First-principles data

TaAs (I41md, No. 109)
functional: PET-OMAD-S (machine-learned potential)
volume per atom: 17 A^3/atom

W2SbP2 (P63/mmc)
functional: LDA
theoretical bandgap: 0.0 eV

chalcopyrite MgGeAs2, in the unit cell of MgSiAs2
functional: HSE06@PBE
theoretical bandgap: 1.6 eV

TaVN2 (P-3m1, No. 164)
functional: MACE-MPA-0 (machine-learned potential)
volume per atom: 10 A^3/atom

SiC (P63/mmc, No. 194), under an applied pressure of 8 GPa
functional: rev-vdW-DF2
remark: without LO-TO splitting
highest Γ-point phonon frequency: 1041 cm^-1
experimental value: SiC (3C (zinc blende), F-43m) at ambient pressure: highest zone-centre phonon 797.5 cm⁻¹ (292 K, FTIR reflectance)

Nb3Si (P42/n, No. 86), in the unit cell of Zr3Si
functional: PBEsol
average DOS within approximately ±0.4 eV of the Fermi level: 0.861 states/eV per atom

NaLiBr2 (P4/mmm, No. 123)
functional: LDA
E_form: -1.8 eV per atom

Zn2Br3I (P-6m2)
functional: PET-MAD-S 1.6 (machine-learned potential)
remark: without LO-TO splitting
highest Γ-point phonon frequency: 182 cm^-1

kagome LuMn6Sn6, -1% (0001) biaxial strain
functional: WC
average DOS within approximately ±0.4 eV of the Fermi level: 0.563 states/eV per atom
DOS spin polarization near EF: -15.90 %
maximum site-projected spin moment: 2.312 μ_B
experimental value: unstrained LuMn6Sn6 (P6/mmm): ordered moment 2.15 μB (for Mn, 2 K, neutron diffraction)

alpha-TiAu
functional: SevenNet-l3i5 (machine-learned potential)
lowest zone-center optical phonon frequency (negative if imaginary): 72.80 cm^-1

Co3PtSi4 (R3, No. 146)
functional: RPBE
remark: doubtful: it includes the strain energy of another functional's geometry
E_form: -0.5 eV per atom

LuPtCd2 (P4/mmm, No. 123)
functional: PBEsol
mass per unit volume: 12.56 g/cc
mean nearest-neighbour (NN) spacing: 2.869 Å
unit cell dimension a: 4.058 Å
length of lattice vector c: 4.777 Å
average nearest-neighbor distance at the 12-coordinate Cd site: 3.046 Å

SiGe (R-3m, No. 166)
functional: PBE
elastic constant C33: 163.0 GPa
elastic constant C44: 49.21 GPa

Ba2ZrTiO6 (Fm-3m, No. 225), input cell with Fm-3m symmetry
functional: SevenNet-0 (machine-learned potential)
E_form: -3.2 eV per atom

GeTiO3 (Pm-3m), at 3 GPa
functional: PBE
unit cell dimension a: 3.862 Å
mass per unit volume: 4.858 g/cc
mean nearest-neighbour (NN) spacing: 2.091 Å
average nearest-neighbor distance at the 12-coordinate Ge site: 2.731 Å

SrMgTi2O6 (I4mm, No. 107)
functional: rSCAN
remark: doubtful
directionally averaged hole effective mass (harmonic mean): 1.436 m_e